DFT results

Q: What does r2SCAN+rVV10 give for CaCo₂Si₂ (calcium cobalt silicide) (I4/mmm)?
A: The formation enthalpy is -0.56 eV/atom.

Q: What does the Wannier-Mott model (on r2SCAN's masses and permittivity) give for Ga₂Te₃ (gallium telluride) (Cc)?
A: The Wannier-Mott exciton radius is 39.7 Å and the E_b (Wannier-Mott) is 0.018 eV.

Task: estimate the r2SCAN+rVV10 result for BaSe3 (P-421m).
Answer: lowest zone-center optical phonon frequency 63 cm^-1 and ω_max(Γ) with LO–TO splitting 254 cm^-1

Q: What does r2SCAN+rVV10 give for TbGaSb₂ (terbium gallium antimonide) (C222₁)?
A: The volume is 25.2 Å³ per atom.

Q: What does r2SCAN+rVV10 give for Ca1 Ge2 S5 (Fd3̄m)?
A: The crystal density is 3.04 g/cm³, the energy above the convex hull of competing phases is 71 meV atom⁻¹ and the cohesive energy is 4.07 eV/atom.

Q: What does PBEsol, at 300 K with vibrations give for MnZr₆I₁₂ (manganese zirconium iodide) (R3̄)?
A: The PBEsol volume at room temperature including vibrational effects is 33.42 Å³ per atom.

Q: What does r2SCAN+rVV10, for the best-conducting or the mean polarisation give for C3 F2 Hf4 (P3̄m1) (remark: above a zero of ε1 at 2.08 eV that is too damped to count)?
A: The lowest plasmon energy (best-conducting or mean polarization) is 16.66 eV.

Q: What does PBEsol give for VCoB (vanadium cobalt boride) (Pnma) (wavelength: 450, thickness: 10)?
A: The chroma is 2, the solar-weighted absorptance of a planar surface is 38 %, the luminous transmittance in daylight (10 nm film) is 15 %, the width of the hyperbolic energy window is 0.00 eV and the polarization contrast in reflectance at 450 nm is 7 points.

Q: What does r²SCAN give for V₂ZnB₂ (vanadium zinc boride) (Cmmm)?
A: The formation enthalpy is -0.55 eV/atom.

Q: What does r2SCAN+rVV10 give for BaCaAc2Te4 (R-3m)?
A: The transparency bandwidth above the lowest plasmon energy is 1.30 eV, the width of the hyperbolic energy window is 0.00 eV, the chroma is 16, the CIELAB L* is 39, the a* (CIE 1976 L*a*b*) is -5 and the CIELAB b* is -16.

In the lab, Na3PS4 (P-421c) shows a band gap of 4.05 eV (powder, UV-vis diffuse reflectance).
Task: estimate the GW (G0W0@r2SCAN) result for cubic Na₃PS₄.
Answer: computed energy band gap 4.38 eV

Q: What does r²SCAN give for Ca3 Ge3 S4 Te2 (P3̄m1)?
A: The total magnetic moment per atom is 0.00 μ_B/atom.

Q: What does PBEsol, Reuss's bound at 300 K give for B2 ScCd (Pm3̄m)?
A: The PBEsol-calculated K_Reuss at room temperature is 72 GPa.

Task: estimate the r²SCAN result for Li₃Tl₅Sb (lithium thallium antimonide) (P6₃/mcm).
Answer: width of the hyperbolic energy window 0.00 eV, chroma 1, CIELAB L* 88, a* (CIE 1976 L*a*b*) 0.00, CIELAB b* 1 and minimum plasma energy over polarizations 4.31 eV

Q: What does r2SCAN+rVV10 give for CrSCl (I41md)?
A: The volume is 19.6 Å³ per atom.

Q: What does HSE06 give for Ca3SbN (P63/mmc)?
A: The computed energy band gap is 1.68 eV.

Task: estimate the r2SCAN+rVV10 result for Ag1 Ge2 Se4 Tm1 (Cm).
Answer: crystal density 6.60 g/cm³ and energy above the convex hull of competing phases 46 meV atom⁻¹

Task: estimate the r²SCAN result for half-Heusler LiCdSb.
Answer: incompressibility 40 GPa

Task: estimate the PBEsol result for As1 Co1 O4 (I4₁md).
Answer: volume 8.9 Å³ per atom

Q: What does rev-vdW-DF2 give for In1 P1 S4 (I4̄)?
A: The total magnetic moment per atom is 0.00 μ_B/atom.

Experimentally, Li5Sn2 (R-3m) has a formation enthalpy of -282 kJ/mol, or -0.417 eV/atom (δ).
Task: estimate the r²SCAN result for intermetallic Li₅Sn₂ (R3̄m).
Answer: formation enthalpy -0.44 eV/atom

Q: What does perturbation theory (r2SCAN) give for Mo1 S1 Se1 (P3̄m1) (temperature: 300, bands: hse06, carriers: holes, doping: 19)?
A: The ion-clamped dielectric constant passed to AMSET is 12.4.

Q: What does HSE06 give for Rb2TeBr4 (P4/mmm)?
A: The computed direct gap E_g^dir is 2.01 eV.

Q: What does r²SCAN give for Pt3B (Cm)?
A: The energy above the convex hull of competing phases is 13 meV atom⁻¹ and the density of states at the Fermi energy is 0.35 per eV per atom.